As1 Ir1 Te1 in P213
functional: PET-OMAD-S (machine-learned potential)
bulk modulus B0: 142 GPa

Ba1 O3 Sb1 in R-3
functional: r2SCAN
softest optical mode frequency at q = 0 (negative if unstable): 17.67 cm^-1

Cd5 Mg2 Te7 in R3m
functional: PBEsol
remark: without LO-TO splitting
highest optical phonon frequency at Γ: 270 cm^-1

As2 Mg1 in I4122
functional: HSE06
calculated Eg^dir: 1.509 eV

1T-PtS2
functional: HSE06+D3
calculated E_gap: 1.40 eV
experiment: band gap = 0.7 eV (powder, quoted from Hulliger)

Ge1 Si1 Sn1 in C2/m
functional: r2SCAN
formation energy per atom: 0.08 eV/atom

Al1 Ga1 N5 Sc3 in R3m
functional: PBEsol
remark: doubtful
lattice thermal conductivity (κxx + κyy + κzz)/3 at 300 K: 7.558 W/mK
c-axis κ_lat at 300 K: 4.277 W/mK
average κL at 300 K (isotopically pure): 7.572 W/mK

Hf1 Pb4 Zr1 in P-1
functional: PET-OMAD-S (machine-learned potential)
polycrystalline shear modulus in the Voigt-Reuss-Hill approximation: 20.26 GPa
Hill-averaged Young's modulus: 55.65 GPa
maximum phonon frequency at Γ (simulation cell): 147.6 cm^-1
ZrPb2–HfPb2 mixing energy (Cmcm endmembers as reference): -2.877 meV per atom
VRH Poisson's ratio: 0.373
speed of sound (longitudinal, polycrystalline): 2.855 km s⁻¹

CdNb2O6 in C2/m
functional: HSE06+BSE
exciton binding energy (lowest direct state): 0.725 eV
589 nm refractive index with excitonic contributions included: 2.160

MgSiO3 in R32
functional: BLYP
remark: doubtful: it includes the strain energy of another functional's geometry
formation energy per atom: -2.62 eV/atom
experiment: MgSiO3 (enstatite, Pbca): formation enthalpy = -3.2109 eV/atom (298 K)

Al1 As1 P1 Tl1 in P-4m2
functional: AFQMC
cohesive energy: 3.326 eV/atom

C1 Nb2 Zn1 in P63/mmc, +2% biaxial strain in the (10-10) plane, other dimensions held
functional: WC
D(E) averaged from about 0.2 eV below to about 0.2 eV above EF: 0.408 states/eV per atom
strain energy Es: 13.80 meV per atom
mean in-plane stress (negative in compression): 7.108 GPa

C4 Si1 Ti1 V2 in P3m1, +0.75% uniaxial strain along [0001]
functional: HSE06
softest optical mode frequency at q = 0 (negative if unstable): 107.1 cm^-1

Y3Sc2AlN6 in P4/mmm
functional: PET-MAD-S 1.6 (machine-learned potential)
polycrystalline shear modulus in the Voigt-Reuss-Hill approximation: 135.4 GPa
Hill-averaged Young's modulus: 317.9 GPa
second-order elastic constant C11: 339.5 GPa
second-order elastic constant C12: 68.32 GPa
second-order elastic constant C13: 75.14 GPa
second-order elastic constant C33: 347.0 GPa

In3P2N in P3m1
functional: B3PW91
remark: doubtful: the run may have ended in a false, metastable or unconverged electronic or spin state
calculated Eg^dir: 0.319 eV

hexagonal-diamond Ge in P63/mmc, +2% uniaxial strain along [1-100]
functional: MACE-MPA-0 (machine-learned potential)
softest optical mode frequency at q = 0 (negative if unstable): 75.79 cm^-1

Se2 Te2 V1 Zr1 in P3m1
functional: r2SCAN+rVV10
remark: without LO-TO splitting
highest optical phonon frequency at Γ: 258 cm^-1

Al1 Ba2 Zn1 in R3m
functional: PBEsol
formation energy per atom: -0.14 eV/atom

Pt1 Si2 Zr2 in P4/mbm
functional: r2SCAN
calculated E_gap: 0.00 eV

Ba1 Bi1 O6 Pt1 in P312, +0.5% uniaxial strain along [11-20]
functional: v2-sregTM
D(E) averaged from about 0.2 eV below to about 0.2 eV above EF: 0.872 states/eV per atom

F5 Hf1 In1 in Imm2
functional: SevenNet-0 (machine-learned potential)
remark: doubtful; without LO-TO splitting
highest optical phonon frequency at Γ: 575 cm^-1

In2Ga2N3As in P3m1
functional: PET-MAD-S 1.6 (machine-learned potential)
softest optical mode frequency at q = 0 (negative if unstable): 50.83 cm^-1

SrCu2Ga in R-3m
functional: HSE06
calculated E_gap: 0.00 eV

Al2 As1 In1 P2 in P3m1
functional: PBEsol
hole effective mass (harmonic mean over directions): 0.222 m₀
polycrystalline shear modulus in the Voigt-Reuss-Hill approximation: 37.65 GPa
Hill-averaged Young's modulus: 96.61 GPa
second-order elastic constant C11: 130.9 GPa
second-order elastic constant C12: 48.30 GPa